Simulation summary

formula  space group  system  measured  functional  remark  result
FeSi-type ruthenium monosilicide(0 0 1) slab  No. 198  slab thickness = 9.5 Å  bulk RuSi (P213): band gap = 0.26 eV (electrical transport)  DFT-HSE06  -  theoretical band gap 0.00 eV
PtSeTe  No. 164  -  -  DFT (LDA)  -  average DOS within approximately ±0.4 eV of the Fermi level 0.394 states/eV per atom
KMgBi  -  (100) film, about 7 Å thick (on the ordered crystal's own axes), with Hg for the outermost K  -  DFT-PBEsol  -  mean nearest-neighbour distance 3.055 angstrom; vertical distance between the top and bottom atoms 5.003 angstrom; nearest-neighbour distance from a substitution site to the rest of the slab 3.279 angstrom
hafnium disulphide (HfS$_2$)  -  isolated sheet  -  HSE06@PBE  -  VBM depth below vacuum 6.80 eV
SnMgO2  P21/m  -  -  DFT-PBEsol  -  cell volume per atom 15.9 Å^3/atom
FeCo$_2$Si$_6$(10$\bar{1}$0) slab  No. 164  slab thickness = 9.8 Å  -  DFT-PBEsol  doubtful  work function 4.84 eV
tetragonal BaO2  I4/mmm  Lu substituting for Ba, 1 in 8  -  SevenNet-l3i5 (machine-learned potential)  -  ΔE$_{sub}$ -1.52 eV
In$_2$AlAs$_2$Sb(11$\bar{2}$0) slab  No. 156  slab thickness = 8.6 Å  -  DFT-PBEsol  -  specific surface energy 0.46 J m-2